Computed values

LDA run on rhombohedral Mo3S5Se (space group R3) finished: calculated direct band gap = 0.504 eV
DSH run on BaSrBi4O12 (space group C2/m), +1.6% biaxial strain in the (001) plane, other dimensions held finished: calculated direct band gap = 3.653 eV
PBE0 run on tetragonal ZnBa3As2O (space group P4/mmm) finished: calculated direct band gap = 1.839 eV, median optical transition energy E_med = 5.679 eV
PBEsol+D3 run on monoclinic C4H9NO4Se (space group Pc), at a pressure of 3 GPa finished: calculated direct band gap = 3.752 eV
r2SCANh run on trigonal ZnHg2SeTe2 (space group P3m1), at a pressure of 4 GPa finished: calculated direct band gap = 0.268 eV
RS-DDH run on orthorhombic Sr3BaO8 (space group Fmmm), -3% [001] uniaxial strain finished: calculated direct band gap = 5.369 eV
M06-HF run on tetragonal CuAsN2 (space group I-42d), with the lattice vectors of CuPN2 finished: calculated direct band gap = 9.681 eV
GGA-PBEsol run on rhombohedral Sr2AsF (space group R-3m) finished: calculated direct band gap = 1.050 eV
SOGGA11-X run on orthorhombic AtIBr2 (space group Cmc21) finished: calculated direct band gap = 2.977 eV
rev-vdW-DF2 run on trigonal PtHfS4 (space group P-3m1) finished: calculated direct band gap = 1.077 eV
r²SCAN run on tetragonal Al2CaPo4 (space group I422) finished: calculated direct band gap = 1.423 eV
LDA run on rhombohedral AlInZn3Se6 (space group R3), (0001) biaxial strain, ε = -1.5% finished: calculated direct band gap = 1.211 eV
r2SCAN50 run on CsCl-type CaO, at a pressure of 2 GPa finished: calculated direct band gap = 8.399 eV [experiment: CaO (Fm-3m) at ambient pressure: smallest direct gap 7.08 eV (assigned to Γ though others put the least direct gap at X, at an unstated temperature)]
revPBE0 run on rhombohedral Pb4SSe3 (space group R-3m) finished: calculated direct band gap = 1.417 eV
WC run on monoclinic B2PAs (space group Cm) finished: calculated direct band gap = 1.331 eV
SOGGA11-X run on orthorhombic GaIn5P4Sb2 (space group Pmm2) finished: calculated direct band gap = 2.157 eV